First-principles data

| formula | space group | case | method | remark | atomic volume [Å^3/atom] | expt. |
|---|---|---|---|---|---|---|
| Ag3Fe | Pm-3m | - | PBE | not the ground state | 16.8 | - |
| Mo3Hf2N5 | R-3m | - | MACE-MPA-0 (machine-learned potential) | - | 11.0 | - |
| Nb2AlLiO6 | Pmm2 | - | PBEsol | - | 11.4 | - |
| h-BN-type magnesia | - | +0.75% uniaxial strain along [0001] | MACE-MPA-0 (machine-learned potential) | - | 11.3 | unstrained MgO (Fm-3m): volume = 9.34 Å³/atom (300 K, diffraction) |
| Li2SbNbO6 | R-3 | - | PET-OMAD-S (machine-learned potential) | - | 10.5 | - |
| ZrMoN2 | P-6m2 | - | MACE-MPA-0 (machine-learned potential) | - | 11.2 | - |
| NbZr2Sr3O9 | P-3m1 | +0.75% uniaxial strain along [11-20] | PBE | - | 14.2 | - |
| Cd2ZnTe3 | P3m1 | - | PBE+D3 | - | 32.7 | - |
| InGaY2N4 | Cm | - | LDA | - | 12.7 | - |
| BiFeZr2Te2 | P-4m2 | -1.5% biaxial strain in the (001) plane | PBEsol | - | 21.8 | - |
| InGeSbTe4 | I-4m2 | - | PBE | - | 32.4 | - |
| hexagonal barium zirconium selenide | P63/mmc | - | PET-OMat-S (machine-learned potential) | - | 29.0 | - |
| Y2O3 | R-3c | +0.75% biaxial strain in the (0001) plane | PBE | - | 14.9 | unstrained Y2O3 (Ia-3): volume = 14.81 Å³/atom (diffraction) |
| GeSiO4 | Imm2 | at 7.5 GPa | rigid-ion Morse (force field) | - | 16.8 | - |
| tin | Pm-3m | - | LDA | - | 27.0 | Sn (I41/amd): volume = 27.05 Å³/atom (diffraction) |
| Cu3AsSe4 | I-42m | -1% biaxial strain in the (001) plane | r2SCAN | - | 21.2 | - |
| TaBiBa2O6 | P4/mmm | at 16 GPa | PET-OMat-S (machine-learned potential) | - | 14.7 | - |
| ZnCdSSe | R3m | - | PBEsol | - | 23.6 | - |
| Zn3CdSe4 | Cm | at 12 GPa | PBE | - | 21.4 | - |
| Re2AuLiO8 | I-4 | - | PBEsol | - | 13.1 | - |
| NbCuLi2O4 | P-6m2 | - | MACE-MPA-0 (machine-learned potential) | - | 11.8 | - |
| PdCoGeSi | Pm | - | PBE | - | 14.2 | - |
| nickel disilicide | Fm-3m | +0.75% biaxial strain in the (001) plane | LDA | - | 12.7 | unstrained NiSi2 (Fm-3m): volume = 13.17 Å³/atom (diffraction) |
| Hg2STe | P4/mmm | - | r2SCAN | - | 24.9 | - |